Calculated properties

monoclinic Mg6S5Se [C2/m], (010) surface plane, 11.1 Å slab by HSE12s -> theoretical band-gap energy 2.70 eV
Pu2Rh2In [P4/mbm], (100) surface, 11.1 Å film by HSE06 -> magnetization M 2.10 μB/atom
Hg2ZnTe3 [P3m1], In substituting for Hg (site 1 of 2), 1 in 8 by r2SCAN -> a-axis length 4.564 Å, lattice parameter c 11.18 Å, average distance from the impurity site to the 4 nearest atoms 2.841 Å, volume change per atom 1.492 %
Mg3Pt7, (100)-oriented film, roughly 14 Å in thickness, corresponding to a {110} face of the cubic parent by HSE06 -> E_vac − EF 4.14 eV
Ca2RhZn3, (10-10)-oriented film, about 9 Å thick, orientation given in the ordered crystal's axes, with strontium in place of the outermost calcium by PBEsol -> E_vac − EF 2.31 eV
tetragonal B2HfNi2 [I4/mmm] by PBEsol (remark: without LO-TO splitting) -> highest Γ-point phonon frequency 718 1/cm
tetragonal Ag2AuSn [I-4m2] by optB88-vdW -> density of states within about 0.4 eV of the Fermi energy 0.257 states/eV per atom
Sr2IrCd2 [C2/m] by r²SCAN+SOC (remark: doubtful: it includes the strain energy of another functional's geometry) -> enthalpy of formation -0.28 eV per atom
Ca3Ru4Ge4 [I-43m], Ga substituting for Ge, 1 in 12 by BEEF-vdW -> density of states within about 0.4 eV of the Fermi energy 0.547 states/eV per atom
MnCoPtZn [F-43m], Au substituting for Co, 1 in 8 by r2SCAN -> ΔE_sub -0.52 eV
triclinic GeNb4Se8 [P-1], neutral antisite germanium on the niobium sublattice (site 1 of 2), calculated in a cell of 26 atoms by r²SCAN+rVV10 -> density of states within about 0.4 eV of the Fermi energy 0.394 states/eV per atom
triclinic BrCl3Fr [P1] by HSE06 -> theoretical maximum gap around the Fermi energy 3.964 eV, theoretical ε(lowest unoccupied) − ε(highest occupied) 3.964 eV
triclinic HInO3S [P-1] by r2SCAN -> a-axis length 3.775 Å, lattice parameter b 6.434 Å, lattice parameter c 6.446 Å, mass density 4.280 g/cm³, ⟨dNN⟩ 1.639 Å, mean In–neighbor distance (6 nearest neighbors) 2.103 Å
tetragonal PtTe [P42/mmc], (101) surface plane, 10.2 Å slab by optB88-vdW (remark: doubtful) -> density of states within about 0.2 eV of the Fermi energy 0.163 states/eV per atom
trigonal CN3Nb2V2 [P3m1], neutral nitrogen self-interstitial, 32 atoms per supercell, pure elements as reference by PBEsol -> energy of formation 3.58 eV
monoclinic As2Cr3O2Sr2 [C2] by r2SCAN -> density of states within about 0.4 eV of the Fermi energy 0.332 states/eV per atom, spin polarization near the Fermi level 23.05 %, max. atomic spin moment ms 3.282 Bohr magnetons [measured: As2Cr3O2Sr2 (I4/mmm): ordered moment 3.1 μB (for Cr, 4 K, neutron powder diffraction)]
tetragonal Ag4Cu4Rh [I4/mmm] by LDA (remark: doubtful: it includes the strain energy of another functional's geometry) -> alloy formation enthalpy from the I4/mmm parent compounds RhCu8 and RhAg8 92.85 meV atom⁻¹
MgIn2O4 [Imma], Ge substituting for In (6-fold site), 1 in 8 by HSE06 (remark: doubtful: it includes the strain energy of another functional's geometry) -> ΔE_sub 0.76 eV
rhombohedral LaPSeSr [R3m], neutral antisite lanthanum on the strontium sublattice, 28 atoms per supercell, pure elements as reference by PBEsol (remark: doubtful) -> energy of formation -0.60 eV
tetragonal Ni4Ti [I4/m], (110) surface plane, 4.0 Å slab by LDA (remark: doubtful: it includes the strain energy of another functional's geometry) -> surface energy per unit area 3.00 J m⁻²
YPt2Pd3 [R-3m] by vdW-DF3-opt1 (remark: doubtful: it includes the strain energy of another functional's geometry) -> enthalpy of formation -0.62 eV per atom
Al2Rh3W, (101)-oriented film, thickness ≈ 11 Å, indexed as {301} in the underlying tetragonal cell, Ga substituted for the outermost Al by HSE06 -> E_vac − EF 4.00 eV
MgScS2 [R-3m], (11-20) surface, 3.6 Å film by mBEEF -> density of states within about 0.2 eV of the Fermi energy 0.859 states/eV per atom
La6InGe2 [P-62m] by HSE06 -> cell volume per atom 31.1 Å^3/atom
tetragonal Pb4S5Sn [I4/m], (100) surface plane, 18.6 Å slab by HSE06 (remark: doubtful: the cells may differ in a second way, such as a distortion that only some of them made, so their differences needn't come from the stated change) -> theoretical minimum direct band gap 1.469 eV
tetragonal AuPdSc2 [P4/mmm], (110) surface plane, 9.4 Å slab by r2SCAN -> E_vac − EF 3.49 eV
InSnSe3 [P-1], neutral Se-on-In antisite, 30-atom cell, from the pure elements by PET-OMat-S (machine-learned potential) -> energy of formation 1.93 eV
CaPt5Sb [P-1], neutral Ca-on-Pt antisite (12-fold site), 42-atom cell by vdW-DF-C09 -> density of states within about 0.4 eV of the Fermi energy 0.516 states/eV per atom
trigonal CsF6HgLi [P312], neutral lithium self-interstitial, calculated in a cell of 27 atoms by r2SCAN (remark: doubtful: the cells may differ in a second way, such as a distortion that only some of them made, so their differences needn't come from the stated change) -> density of states within about 0.4 eV of the Fermi energy 0.424 states/eV per atom
orthorhombic LaNiO3 [Imma], magnesium dopant on a nickel site, 1 out of 8 by PBEsol (remark: doubtful: two programs disagree under PBEsol) -> total magnetic moment per cell 0.957 Bohr magnetons
BaSrMgIn [F-43m], Ag substituting for Mg, 1 in 8 by r2SCAN -> density of states within about 0.4 eV of the Fermi energy 0.750 states/eV per atom
orthorhombic HfO4Sn [Pmn21], lanthanum dopant on a hafnium site, 1 out of 4 by HSE06 (remark: doubtful) -> total magnetic moment per cell 0.500 Bohr magnetons, max. atomic spin moment ms 0.106 Bohr magnetons